- ordered Hg₀.₂Zn₀.₈Te (R3m, No. 160), -1% [0001] uniaxial strain: r2SCAN lattice constant a 4.393 Å, lattice constant c 53.35 Å, density 6.145 g/cm³, mean distance to the nearest neighbour 2.653 Å, shortest distance from Te to its first shell of neighbours 2.629 Å, longest distance from Te to its first shell of neighbours 2.797 Å
- MnNaPO₅ (P1̄, No. 2): r2SCAN lattice constant a 5.265 Å, lattice constant b 5.266 Å, lattice constant c 6.803 Å, density 3.796 g/cm³, mean distance to the nearest neighbour 1.686 Å, shortest distance from P to its first shell of neighbours 1.539 Å
- Fe₅Ge (P3̄m1, No. 164), (112̄0) biaxial strain, ε = +1%: PBEsol lattice constant a 3.999 Å, lattice constant c 4.926 Å, density 8.635 g/cm³, mean distance to the nearest neighbour 2.425 Å, shortest distance from Fe to its first shell of neighbours 2.418 Å, longest distance from Fe to its first shell of neighbours 2.895 Å
- InCuGd (P6̄2m, No. 189): PBEsol lattice constant a 7.380 Å, lattice constant c 3.950 Å, density 8.973 g/cm³, mean distance to the nearest neighbour 2.822 Å; vs observed: a = 7.463, c = 3.996 Å
- ZrTiCN (R3m, No. 160), -2.4% [11̄00] uniaxial strain: r2SCAN lattice constant a 3.117 Å, lattice constant c 15.59 Å, density 6.184 g/cm³, mean distance to the nearest neighbour 2.181 Å, shortest distance from C to its first shell of neighbours 2.147 Å, longest distance from C to its first shell of neighbours 2.283 Å
- Ti₂LaBaN₅ (P4/mmm, No. 123), +1% [001] uniaxial strain: r2SCAN lattice constant a 3.967 Å, lattice constant c 8.222 Å, density 5.672 g/cm³, mean distance to the nearest neighbour 2.149 Å, shortest distance from N to its first shell of neighbours 1.913 Å, longest distance from N to its first shell of neighbours 2.047 Å
- CrRu3 (Pm-3m): r2SCAN lattice constant a 3.745 Å, density 11.23 g/cm³, mean distance to the nearest neighbour 2.648 Å, shortest distance from Ru to its first shell of neighbours 2.648 Å, longest distance from Ru to its first shell of neighbours 2.648 Å
- Ba3Li3CdAu4 (Cm): PBEsol (remark: doubtful) lattice constant a 17.16 Å
- SmTi2AlN (P4/mmm), at 3 GPa: PBEsol lattice constant a 4.147 Å, lattice constant c 4.653 Å, density 5.957 g/cm³, mean distance to the nearest neighbour 2.296 Å, shortest distance from Sm to its first shell of neighbours 2.327 Å, longest distance from Sm to its first shell of neighbours 2.327 Å
- CuK₄RbAs₂ (R3̄m, No. 166): HSE06 lattice constant a 5.746 Å, lattice constant c 26.92 Å, density 2.946 g/cm³, mean distance to the nearest neighbour 3.032 Å
- Cu₈Pd (I4/mmm, No. 139): r2SCAN lattice constant a 7.679 Å, lattice constant c 3.633 Å, density 9.530 g/cm³, mean distance to the nearest neighbour 2.512 Å, shortest distance from Pd to its first shell of neighbours 2.589 Å, longest distance from Pd to its first shell of neighbours 2.595 Å
- AlMn₂B₂ MAB phase, +2% [001] uniaxial strain: PBEsol lattice constant a 2.856 Å, lattice constant b 10.97 Å, lattice constant c 2.854 Å, density 5.885 g/cm³, mean distance to the nearest neighbour 1.992 Å, shortest distance from Mn to its first shell of neighbours 2.121 Å; vs observed: AlMn2B2 (Cmmm): a = 2.923, b = 11.07, c = 2.899 Å (powder X-ray diffraction, on the paper's own axes)
- Ge9Sn (I-4), -0.8% biaxial strain in the (001) plane: r2SCAN lattice constant a 9.038 Å, lattice constant c 5.799 Å, density 5.415 g/cm³, mean distance to the nearest neighbour 2.468 Å, shortest distance from Ge to its first shell of neighbours 2.450 Å, longest distance from Ge to its first shell of neighbours 2.616 Å
- InAu₃Ag₂ (C2, No. 5): PBEsol lattice constant a 8.780 Å, lattice constant b 5.024 Å, lattice constant c 5.542 Å, density 14.61 g/cm³, mean distance to the nearest neighbour 2.875 Å, β of the conventional cell 121.1 °
- AlLuZnSe₄ (I4̄, No. 82): PBEsol lattice constant a 6.100 Å, lattice constant c 9.929 Å, density 5.243 g/cm³, mean distance to the nearest neighbour 2.443 Å, shortest distance from Se to its first shell of neighbours 2.393 Å, longest distance from Se to its first shell of neighbours 2.687 Å
- Bi₃Se₃O (P6₃/m, No. 176): r2SCAN lattice constant a 8.692 Å, lattice constant c 6.108 Å, density 7.312 g/cm³, mean distance to the nearest neighbour 2.508 Å
- Ni2Cu4Al9 (P-3m1): r2SCAN lattice constant a 4.085 Å, lattice constant c 14.68 Å, density 4.808 g/cm³, mean distance to the nearest neighbour 2.421 Å
- Zn₃S₂Se (P6₃mc, No. 186), under 8 GPa: PBEsol lattice constant a 3.730 Å, lattice constant c 18.47 Å, density 5.063 g/cm³, mean distance to the nearest neighbour 2.272 Å, shortest distance from S to its first shell of neighbours 2.247 Å, longest distance from S to its first shell of neighbours 2.272 Å
- ordered CdS₀.₅Se₀.₅ (Pmmn, No. 59): r2SCAN lattice constant a 3.938 Å, lattice constant b 5.584 Å, lattice constant c 7.889 Å, density 6.430 g/cm³, mean distance to the nearest neighbour 2.745 Å
- Ti₂FeSi₂ (P4/mbm, No. 127): PBEsol lattice constant a 5.984 Å, lattice constant c 3.781 Å, density 5.095 g/cm³, mean distance to the nearest neighbour 2.384 Å
- C5H4N2O2 (P21/m), -3% uniaxial strain along [010]: HSE06+D3 lattice constant a 5.985 Å, lattice constant b 6.024 Å, lattice constant c 7.432 Å, density 1.659 g/cm³, mean distance to the nearest neighbour 1.153 Å, shortest distance from N to its first shell of neighbours 1.322 Å; vs observed: C5H4N2O2 (P21/m): a = 6.008, b = 6.352, c = 7.483 Å (single crystal, 293 K, single-crystal X-ray diffraction, on the paper's own axes)
- 1T-MoS2 (P-3m1), at 1 GPa: r2SCAN+D3(BJ) lattice constant a 3.207 Å, lattice constant c 5.820 Å, density 5.126 g/cm³, mean distance to the nearest neighbour 2.411 Å, shortest distance from Mo to its first shell of neighbours 2.411 Å, longest distance from Mo to its first shell of neighbours 2.411 Å; vs observed: MoS2 (1T, P-3m1) at ambient pressure: a = 3.19, c = 5.945 Å (single crystal, single-crystal X-ray diffraction); MoS2 (molybdenite, P63/mmc) at ambient pressure: density 5.06 g/cm³
- Co₂ZrP₂ (P3̄m1, No. 164): r2SCAN lattice constant a 3.646 Å, lattice constant c 6.040 Å, density 6.473 g/cm³, mean distance to the nearest neighbour 2.274 Å
- monoclinic NbFeO₄ (P2/c, No. 13): r2SCAN lattice constant a 4.660 Å, lattice constant b 5.630 Å, lattice constant c 4.980 Å, density 5.408 g/cm³, mean distance to the nearest neighbour 1.918 Å, β of the conventional cell 90.64 °; vs observed: a = 4.65, b = 5.616, c = 4.996 Å (monoclinic, ordered wolframite type, powder, 300 K, XRD Rietveld refinement, on the paper's own axes)
- AlHf₇C₂N₂ (Pmm2, No. 25), under 12 GPa: r2SCAN lattice constant a 3.213 Å, lattice constant b 7.452 Å, lattice constant c 7.223 Å, density 12.76 g/cm³, mean distance to the nearest neighbour 2.141 Å, shortest distance from Hf to its first shell of neighbours 2.142 Å
- Ge₄Sn₄S₂Te₅Se (P2/m, No. 10), (001) biaxial strain, ε = +3%: r2SCAN lattice constant a 7.522 Å, lattice constant b 4.353 Å, density 5.803 g/cm³
- CdHgSeTe (P3m1, No. 156): r2SCAN lattice constant a 4.504 Å, lattice constant c 14.74 Å, density 6.663 g/cm³, mean distance to the nearest neighbour 2.736 Å, shortest distance from Cd to its first shell of neighbours 2.709 Å, longest distance from Cd to its first shell of neighbours 2.857 Å
- HTT NiLa₂O₄, +4.5% [001] uniaxial strain: r2SCAN (remark: not the ground state) lattice constant a 3.829 Å, lattice constant c 13.05 Å, density 6.952 g/cm³, mean distance to the nearest neighbour 2.176 Å, shortest distance from Ni to its first shell of neighbours 1.915 Å, longest distance from Ni to its first shell of neighbours 1.915 Å; vs observed: unstrained NiLa2O4 (Fmmm): density 7.02 g/cm³ (powder, 298 K, from literature cell parameters, X-ray density); unstrained NiLa2O4 (I4/mmm): a = 3.869, c = 12.646 Å (diffraction)
- CoWZrSi₂ (I4̄m2, No. 119), (001) biaxial strain, ε = -1.5%: PBEsol lattice constant a 3.676 Å, lattice constant c 10.88 Å, density 8.808 g/cm³, mean distance to the nearest neighbour 2.458 Å, shortest distance from Zr to its first shell of neighbours 2.844 Å, longest distance from Zr to its first shell of neighbours 2.844 Å
- Sn₂Cu₃Ag₃ (R3m, No. 160), under 6 GPa: r2SCAN lattice constant a 4.460 Å, lattice constant c 21.90 Å, density 9.925 g/cm³, mean distance to the nearest neighbour 2.680 Å, shortest distance from Ag to its first shell of neighbours 2.632 Å, longest distance from Ag to its first shell of neighbours 3.276 Å
- Sc4PdPt2Ga (R-3m), -1.5% uniaxial strain along [0001]: r2SCAN lattice constant a 4.690 Å, lattice constant c 22.54 Å, density 8.657 g/cm³, mean distance to the nearest neighbour 2.806 Å, shortest distance from Sc to its first shell of neighbours 2.768 Å, longest distance from Sc to its first shell of neighbours 3.292 Å
- Zn₅MgO₆ (C222, No. 21), (010) biaxial strain, ε = +1.6%: r2SCAN lattice constant a 4.630 Å, lattice constant b 13.32 Å, lattice constant c 4.641 Å, density 5.188 g/cm³, mean distance to the nearest neighbour 1.975 Å, shortest distance from O to its first shell of neighbours 1.965 Å